DFT results

| Compound | Space group | System | measured | Method | Remark | Average volume per atom [A^3/atom] |
|---|---|---|---|---|---|---|
| FLuO | R-3m | - | - | PBEsol | - | 12.3 |
| Cd4HgS4Te | Imm2 | - | - | r²SCAN | - | 27.3 |
| AcAs4K2LaLi4 | C2/m | +0.5% biaxial strain in the (001) plane | - | PBEsol | - | 24.8 |
| In3GaNSb3 | R3m | - | - | r²SCAN+D4 | - | 28.0 |
| AlIn2PSb2 | Cm | at 2 GPa | - | PET-OMat-S (machine-learned potential) | - | 29.5 |
| FeOsP4 | P2/m | - | - | r²SCAN | - | 13.8 |
| L10 MnPd | P4/mmm | +1% uniaxial strain along [001] | unstrained MnPd (P4/mmm): volume 14.84 Å³/atom (diffraction) | r²SCAN | - | 14.9 |
| C5Si2TiW2 | R3m | +2% uniaxial strain along [0001] | - | PBEsol | - | 11.9 |
| rock-salt AlN | - | at 15 GPa | AlN (P63mc) at ambient pressure: volume 10.43 Å³/atom (diffraction) | r²SCAN | - | 7.8 |
| LaAu2ZnGa | I-4m2 | - | - | optB86b-vdW | - | 21.0 |
| N3Sc2Zr | I4/mmm | - | - | r²SCAN | - | 11.6 |
| Co5Gd2IrPt4 | Immm | - | - | HISS | doubtful: the cell isn't fully relaxed | 17.1 |
| CsRbS | F-43m | - | - | r²SCAN | - | 42.5 |
| Ti3Ru2CoAl3 | P-62m | - | - | r²SCAN | - | 14.5 |
| Mg2Pb2SSeTe2 | Pm | - | - | r²SCAN | - | 27.2 |
| TiCoGe2Si2 | R3m | - | - | PBEsol | - | 15.1 |
| Pb2S3Zn | Immm | - | - | MACE-MPA-0 (machine-learned potential) | - | 23.5 |
| Al4AsP3 | R-3m | - | - | MACE-MPA-0 (machine-learned potential) | - | 16.7 |
| wurtz-stannite AgCd2GaSe4 | - | - | - | MACE-MPA-0+D3(BJ) (machine-learned potential) | - | 26.8 |
| InO2SeZr4 | P-6m2 | - | - | SevenNet-0 (machine-learned potential) | - | 16.3 |
| Ba2Ge3Mn4Pb | Amm2 | - | - | r²SCAN | doubtful: it relaxed to a cell whose proportions differ from the given one's by over 8% | 24.6 |
| Al2Ga3Lu | P-3m1 | - | - | MS2 | - | 17.7 |
| Zr2N | R-3m | - | - | HISS | - | 16.2 |
| O6SnTiZn2 | R3 | - | - | r²SCAN | - | 10.9 |